At the PBEsol level, AlInSe2 (space group R3m) shows a volume of 22.6 Å³/atom.
At the PBEsol level, Ca2BiPO6 (space group Cmc21) shows a formation energy of -2.61 eV/atom.
At the PET-MAD-S 1.6+D3(BJ) (machine-learned potential) level, HfZr2S3Se3 (space group R3) (-1.5% [11-20] uniaxial strain) shows a volume of 23.7 Å³/atom.
Measurements on C7H11NO4 (P21) at ambient pressure find a volume of 8.09 Å³/atom (100 K, diffraction). At the r2SCAN+D3(BJ) level, C7H11NO4 (space group P21) (4 GPa) shows a volume of 6.8 Å³/atom.
According to SCAN, Cr3Fe2Pt (space group P3m1) (remark: doubtful) has a density of states within about 0.2 eV of the Fermi level of 0.857 states/eV per atom, a spin polarisation near the Fermi level of -8.40 % and a largest spin moment on one atom of 3.074 μB.
At the LDA level, HfVS2Se2 (space group P-3m1) shows a formation energy of -1.29 eV/atom.
At the r2SCAN level, Zr2MnRh (space group Cmmm) shows a lattice constant a of 6.445 Å, a lattice constant b of 12.83 Å, a lattice constant c of 3.257 Å, a density of 8.395 g/cm³ and a mean distance to the nearest neighbour of 2.773 Å.
At the r2SCAN level, In3Ga2N5 (space group C2/m) shows a density of 8.054 g/cm³, a mean distance to the nearest neighbour of 2.184 Å, a lattice constant a of 10.58 Å, a lattice constant b of 3.165 Å, a lattice constant c of 7.807 Å and a β of the conventional cell of 119.2 °.
At the WC level, TiMnAu6 (space group P4/mmm) (remark: doubtful: it includes the strain energy of another functional's geometry) shows a formation energy of -0.06 eV/atom.
According to r2SCAN, Ag5Te2Se (space group C2/c) (biaxial ε∥ = -2.4%, (001) plane) has an energy relative to the unstrained cell of 6.392 meV/atom and a mean in-plane stress, positive in tension of -1.659 GPa.
According to BEEF-vdW, Co3Ni2 (space group P4/mmm) has a formation energy of 0.00 eV/atom.
According to HSE06@PBE, ZnGaAlS4 (space group I-4) (0.5 GPa) has a theoretical band gap of 4.05 eV.
According to r2SCAN, NaBaAgHfS4 (space group P-421m) has a formation energy of -1.57 eV/atom.
At the r2SCAN level, Sc4PtNi2Ge (space group R-3m) shows an elastic constant C33 of 193.3 GPa, an elastic constant C44 of 40.11 GPa, a Poisson's ratio (Hill average) of 0.345, a longitudinal speed of sound in a polycrystal of 5.001 km/s, a transverse speed of sound in a polycrystal of 2.431 km/s and an elastic Debye temperature of 316.9 K.
According to SCAN+rVV10, Bi3S4 (space group C2/m) has a formation energy of -0.25 eV/atom.
At the HISS level, WTa5Al2 (space group P-4m2) shows a volume of 16.9 Å³/atom.